DFT results

- rock-salt CaO (Fm-3m), -1.2% biaxial strain in the (110) plane: GLLB-SC hole mass (harmonic mean over directions) 1.089 m_e
- Mg₂Zn₄Se₄TeS (#8): PET-OMat-S (machine-learned potential) formation energy -0.8 eV/atom
- Ga₂STe₂ (#166): r²SCAN+rVV10 formation energy -0.3 eV/atom
- Mg₃La₃CoPd₂ (#189): PBEsol volume 22 Å³/atom
- MgCoAgIn (P-42m): MACE-MPA-0 (machine-learned potential) formation energy 0.0 eV/atom
- Zr2Pd2InBi (I-42d): PET-OMAD-S (machine-learned potential) lowest optical phonon at the zone centre (negative if imaginary) 78.92 cm⁻¹
- Ru₂Co₁₁NiZn₂ (#139), (001)-plane biaxial strain: +2%, cell clamped out of plane: PBEsol net magnetic moment 0.9 μB/atom
- C₂H₆Hg (#14): PBEsol+D3(BJ) hole mass (harmonic mean over directions) 1.724 m_e
- Au₂AgSb (#123): PET-MAD-S 1.6 (machine-learned potential) bulk modulus 93 GPa
- Pt₇NiGe₄ (#12): HSE06 formation energy -0.4 eV/atom
- RbAuF₆ (#148), under biaxial strain of +0.5% in the (0001) plane: DD-RSH-CAM calculated smallest direct gap 8.605 eV
- CoNiGeSi (#6), under biaxial strain of -1% in the (001) plane: PBEsol density of states within about 0.2 eV of the Fermi level 0.354 states/eV per atom, energy relative to the unstrained cell 2.420 meV/atom, mean in-plane stress, positive in tension -3.096 GPa
- ordered In₀.₅Ga₀.₅Bi (#12): PET-MAD-S 1.6 (machine-learned potential) volume 28 Å³/atom
- W5Al2C3 (R-3m), -3% biaxial strain in the (11-20) plane: r2SCAN density of states within about 0.2 eV of the Fermi level 0.580 states/eV per atom, energy relative to the unstrained cell 32.76 meV/atom, mean in-plane stress, positive in tension -13.07 GPa
- ordered In₀.₆Al₀.₄P (#160): M08-SO calculated smallest direct gap 3.931 eV, median energy of the optical transitions 6.971 eV; vs measured: In0.6Al0.4P (alloy, P63mc): band gap = 2.23 eV (nanostructure, 300 K, photoluminescence)
- Cu₂ZnSnO₄ (#2), P1̄-ordered: r2SCAN energy relative to the C2/m order -2.095 meV/atom
- YLuAu2In4 (Amm2), on the lattice of YLuNi2In4: HSE06 density of states within about 0.2 eV of the Fermi level 0.291 states/eV per atom
- ordered AgAl₀.₅Ga₀.₅O₂ (#10): SevenNet-0 (machine-learned potential) lowest optical phonon at the zone centre (negative if imaginary) 78.52 cm⁻¹
- Mg₂ZnSb₂ (#156): r2SCAN bulk modulus 49 GPa
- C₁₈H₁₀Cl₂O₂Se₂ (#2): HSE06+D3(BJ) calculated band gap 1.8 eV
- Ti₃In (#123): MACE-MPA-0 (machine-learned potential) (remark: doubtful: it relaxed to a cell whose proportions differ from the given one's by over 8%) formation energy -0.1 eV/atom
- HgTe (mercury(II) telluride) (#194): PBEsol (remark: doubtful) mean Fermi velocity 3.300 10⁵ m/s
- Au₃Si (#221): SCAN volume 17 Å³/atom
- Pb₂CaB₆O₁₂ (#148), under biaxial strain of -0.75% in the (0001) plane: HSE06+BSE binding energy of the lowest direct exciton 0.843 eV, refractive index at 589 nm with excitons 1.991